According to r²SCAN, from the optical spectrum, YNi2B2C (yttrium nickel borocarbide) (I4/mmm, #139) has a plasma frequency ω_p of the free electrons of 4.70 eV. Experimentally, it has a plasma energy of 4.25 eV (reflectance and EELS).
At the r²SCAN+rVV10, from the optical spectrum level, Y3C (C2/m, #12) (wavelength: 633, thickness: 10) shows a plasma frequency ω_p of the free electrons of 2.16 eV.
According to r²SCAN, from the optical spectrum, Ni2CdIn8 (Cmmm, #65) has a plasma frequency ω_p of the free electrons of 3.65 eV.
According to r²SCAN, from the optical spectrum, CaCu3Zn2 (Cccm, #66) has a plasma frequency ω_p of the free electrons of 6.65 eV.